When WC (P-6m2) is measured, the volume is 10.38 Å³/atom (diffraction). When alpha-WC is calculated with r2SCAN meta-GGA, the volume is 10 Å³/atom.
When AlB2N2P (P3m1) (+0.75% biaxial strain in the (0001) plane) is calculated with DFT (PBEsol), the volume is 10 Å³/atom.
When InBN2 (P-4m2) (-0.5% biaxial strain in the (001) plane) is calculated with PET-OMAD-S (machine-learned potential), the volume is 10 Å³/atom.
In experiments on GaAs (F-43m), the volume is 22.59 Å³/atom (diffraction). We ran DFT (PBE) on zinc-blende GaAs (F-43m, cubic) and found that its volume is 24 Å³/atom.
We ran DFT (PBE) on NbTi3N4 (Cmmm) and found that its volume is 10 Å³/atom.
We ran DFT (PBEsol) on layered LiRhO2 (R-3m) (-0.8% uniaxial strain along [11-20]) and found that its volume is 9 Å³/atom.
We ran DFT-LDA on chalcopyrite LiGaTe2 and found that its volume is 28 Å³/atom.
When K2MgCl4 (I4/mmm) is calculated with DFT (PBEsol), the volume is 27 Å³/atom.
In the lab, NaH (Fm-3m) at ambient pressure shows a volume of 14.53 Å³/atom (diffraction). We ran DFT (PBE) on NaH (Fm-3m, cubic) (at 3 GPa) and found that its volume is 13 Å³/atom.
We ran DFT (PBEsol) on In3P2N (I-4m2, tetragonal) and found that its volume is 22 Å³/atom.
Measurements on Al (Fm-3m) at ambient pressure find a volume of 16.41 Å³/atom (diffraction). We ran DFT (PBE) on fcc Al (at 12 GPa) and found that its volume is 15 Å³/atom.
When Hf2TiC3 (P-3m1, trigonal) is calculated with vdW-DF-cx, the volume is 12 Å³/atom.
We ran r2SCAN meta-GGA on Ta3Ag (Pm-3m, cubic) and found that its volume is 18 Å³/atom.
We ran PET-MAD-S 1.6 (machine-learned potential) on LiScS2 (R-3m, rhombohedral) (+0.75% uniaxial strain along [1-100]) and found that its volume is 18 Å³/atom.
When Pb2CdS2Se (P-3m1, trigonal) is calculated with DFT (PBEsol), the volume is 24 Å³/atom.
In experiments on ZnTe (F-43m), the volume is 28.22 Å³/atom (diffraction). We ran DFT (PBEsol) on zinc-blende ZnTe and found that its volume is 28 Å³/atom.